DFT results

MS-PBEl predicts that Eu1 O2 Rb1 [R3̄m] has a D(E) averaged from about 0.4 eV below to about 0.4 eV above EF of 0.598 states/eV per atom, a spin polarisation near the Fermi level of 100 % and a largest local spin magnetic moment μ_spin of 6.068 μ_B.

PBEsol gives Mg1 Pd2 Si2 Sr1 [P3̄m1] a D(E) averaged from about 0.4 eV below to about 0.4 eV above EF of 0.408 states/eV per atom.

WC predicts that rock-salt zinc monoselenide has a D(E) averaged from about 0.4 eV below to about 0.4 eV above EF of 0.356 states/eV per atom.

mBEEF predicts that MoCoRhGa [P4/nmm] (1 + 1 superlattice) has a D(E) averaged from about 0.4 eV below to about 0.4 eV above EF of 0.505 states/eV per atom, a spin polarisation near the Fermi level of 19.96 % and a largest local spin magnetic moment μ_spin of 1.023 μ_B.

PBEsol gives Ru4 Si1 V2 Zn1 [P4/mmm] (1/1 SL) a D(E) averaged from about 0.4 eV below to about 0.4 eV above EF of 0.333 states/eV per atom.

vdW-DF3-opt1 gives L12 Ni₃Sn [Pm3̄m] a D(E) averaged from about 0.4 eV below to about 0.4 eV above EF of 0.868 states/eV per atom.

LDA gives Ag8InSbBi2 [P-4m2] (1 + 1 superlattice) a D(E) averaged from about 0.4 eV below to about 0.4 eV above EF of 0.351 states/eV per atom.

LDA predicts that ordered Mg₀.₅Cd₀.₅Te [P6̄m2] (2/2 SL) has a D(E) averaged from about 0.4 eV below to about 0.4 eV above EF of 0.179 states/eV per atom.

r2SCAN gives Au2 Bi1 In1 [Amm2] a D(E) averaged from about 0.4 eV below to about 0.4 eV above EF of 0.373 states/eV per atom.

LDA predicts that Mo1 Rh1 Ru1 W1 [P4/mmm] (4/4 SL) has a D(E) averaged from about 0.4 eV below to about 0.4 eV above EF of 0.815 states/eV per atom.

LDA predicts that Rh1 V2 [C2/m] has a D(E) averaged from about 0.4 eV below to about 0.4 eV above EF of 1.077 states/eV per atom.

PBEsol predicts that ordered YZn₀.₅Mg₀.₅ [P4/mmm] has a D(E) averaged from about 0.4 eV below to about 0.4 eV above EF of 0.934 states/eV per atom.

TM predicts that Zr4IrCu [P4/mmm] has a D(E) averaged from about 0.4 eV below to about 0.4 eV above EF of 0.781 states/eV per atom.

r2SCAN predicts that Sc2NiRuGa2 [Pmma] (1 + 1 superlattice) has a D(E) averaged from about 0.4 eV below to about 0.4 eV above EF of 0.729 states/eV per atom.

r2SCAN gives Zr8Rh2FeNi [P422] (1 + 1 superlattice) a D(E) averaged from about 0.4 eV below to about 0.4 eV above EF of 1.150 states/eV per atom.

SG4 gives Al4 Ir1 Lu2 Ni1 [C2/m] (2/2 SL) a D(E) averaged from about 0.4 eV below to about 0.4 eV above EF of 0.487 states/eV per atom.

MS-PBEl gives Ba2 Hg1 Sn1 [P4/mmm] a D(E) averaged from about 0.4 eV below to about 0.4 eV above EF of 0.620 states/eV per atom.

SCAN+rVV10 predicts that Fe1 Mn3 Nb4 [Pmmm] has a D(E) averaged from about 0.4 eV below to about 0.4 eV above EF of 0.504 states/eV per atom, a spin polarisation near the Fermi level of 32.03 % and a largest local spin magnetic moment μ_spin of 1.551 μ_B.

rev-vdW-DF2 predicts that argentic oxide [C2/m] has a D(E) averaged from about 0.4 eV below to about 0.4 eV above EF of 0.436 states/eV per atom.

HSE06 gives AlB2-type chromium diboride a D(E) averaged from about 0.4 eV below to about 0.4 eV above EF of 0.178 states/eV per atom, a spin polarisation near the Fermi level of 29.56 % and a largest local spin magnetic moment μ_spin of 2.235 μ_B. Experiment gives it an ordered moment of 0.5 μB (hexagonal C32 (AlB2-type), single crystal, for Cr, neutron scattering).

TPSS predicts that Ag2 B1 [P6₃/mmc] has a D(E) averaged from about 0.4 eV below to about 0.4 eV above EF of 0.348 states/eV per atom.

PBEsol gives 3R-tantalum(IV) selenide [R3m] a D(E) averaged from about 0.4 eV below to about 0.4 eV above EF of 0.657 states/eV per atom.

r2SCAN predicts that Ge2 Lu1 Mn2 Ru2 Sc1 Si2 [P2] (2/2 SL) has a D(E) averaged from about 0.4 eV below to about 0.4 eV above EF of 0.372 states/eV per atom, a spin polarisation near the Fermi level of 9.55 % and a largest local spin magnetic moment μ_spin of 3.240 μ_B.

TM gives Ca1 Ga8 La2 Mg1 [P4̄m2] (1/1 SL) a D(E) averaged from about 0.4 eV below to about 0.4 eV above EF of 0.565 states/eV per atom.